Crystal; Space group; System; Functional; Remark; net magnetization [μB per atom]; experiment
Mo4Rh8Co3Ni; Cm; -; r2SCAN; -; 0.29; -
VSn2PtS8; P-3m1; -; HSE06; -; 0.08; -
CsMnBr3; Pm-3m; -; GAM; -; 0.00; -
Pb3Fe2O4Cl2; I4/mmm; -; PBEsol; -; 0.59; -
NiIn2O4 spinel; -; moments aligned ferromagnetically; MVS; -; 0.29; -
Ba2FeTaO6; P4/mmm; biaxial ε∥ = -0.8%, (001) plane; LDA; not the ground state; 0.39; -
HfZr3Co4Pt4In4; P-43m; -; HSE06; -; 0.49; -
TiAg2Al; P4/mmm; -; r2SCAN; -; 0.31; -
Ni3Co3Ga2; Pmmm; biaxial ε∥ = +3.6%, (001) plane; HSE06; doubtful: it relaxed to a cell whose proportions differ from the given one's by over 8%; 0.94; -
TiAl3-type VPt3; -; -; HSE06; -; 0.30; saturation moment per atom = 0.025 μB (4.2 K, high-field magnetization to 150 kOe)
Fe3Ni2; P4/mmm; -; PBEsol; -; 1.69; Fe0.6Ni0.4 (alloy, Fm-3m): saturation moment per atom = 1.82 μB
Mo4Ir3Ni3; P3m1; -; PBEsol; -; 0.06; -